DFT results

We ran r2SCAN on ordered Zr0.75Ti0.25Te3 (No. 8) (remark: doubtful: it includes the strain energy of another functional's geometry) and found that its mixing enthalpy with respect to P21/m ZrTe3 and P21/m TiTe3 is 5.450 meV atom⁻¹. When a TaRuCo2(100) slab (No. 139) (7.4 Å thick) is calculated with PBEsol, the mean nearest-neighbour distance is 2.489 Å, the film thickness (nucleus to nucleus) is 5.522 Å and the shortest nearest-neighbor distance is 2.467 Å. When a Na2AuCoO4(010) slab (No. 38) (9.0 Å thick) is calculated with HSE06 (remark: not the ground state), the calculated electronic band gap is 2.57 eV. When a La2FePdO6(11-20) slab (No. 148) (8.5 Å thick) is calculated with PBEsol (remark: not the ground state), the electron affinity (EA) is 4.82 eV. We ran HSE06 on a neutral platinum antisite on the calcium site in CaYPt2 (No. 123) (32-atom supercell, elemental reference states) (remark: doubtful: it includes the strain energy of another functional's geometry) and found that its defect formation energy is 1.38 eV. When the (100) surface of Ga3Al2Sb5 (C2) (4.8 Å film) is calculated with HSE06, the electron affinity (EA) is 4.46 eV. We ran HSE06 on LuSF (R-3m) and found that its cell parameter a is 3.932 Å, its unit cell dimension c is 24.94 Å, its crystallographic density D_x is 6.745 g/cc, its mean nearest-neighbour distance is 2.492 Å and its shortest nearest-neighbor distance is 2.298 Å. In experiments on it, a = 3.975, c = 24.629 Å (diffraction). In experiments on LuSF (hexagonal β, P63/mmc), the density is 6.73 g/cm³ (X-ray density). We ran PBEsol on Se substituting for Br in CaHSBr (P63mc) (1 in 18) and found that its substitution energy is 2.76 eV. We ran HSE06 on a FeIr2(001) slab (No. 12) (12.1 Å thick) (remark: not the ground state) and found that its work function φ is 5.20 eV. We ran HSE06 on the (100) surface of Na4LiI5 (Immm) (8.9 Å film) and found that its calculated electronic band gap is 4.30 eV. We ran PBEsol on a (11-20)-oriented slab of Pt7Ni2 (parent-cubic {211} orientation, thickness of about 7 Å, with replacement of the outermost platinum by gold) and found that its mean nearest-neighbour distance is 2.602 Å, its thickness between the outermost atoms is 6.368 Å and its distance from a substituted site to the nearest host atom in the film is 2.680 Å. When zirconium at the niobium position in Mg4NbRh5 (No. 123) (1 in every 4 substituted) is calculated with HSE12, the DOS within ~0.4 eV of E_F is 0.297 states/eV per atom. We ran HISS on the (100) surface of HfNb4N5 (I4/m) (3.5 Å film) and found that its calculated electronic band gap is 0.00 eV. When an InAl2As3(010) slab (No. 9) (6.2 Å thick) is calculated with SOGGA, the IP is 5.15 eV. We ran r2SCAN on a LaIrO4(001) slab (No. 14) (7.4 Å thick) and found that its IP is 4.51 eV. When a Ba2CaS3(001) slab (No. 71) (13.0 Å thick) is calculated with r2SCAN, the IP is 3.72 eV.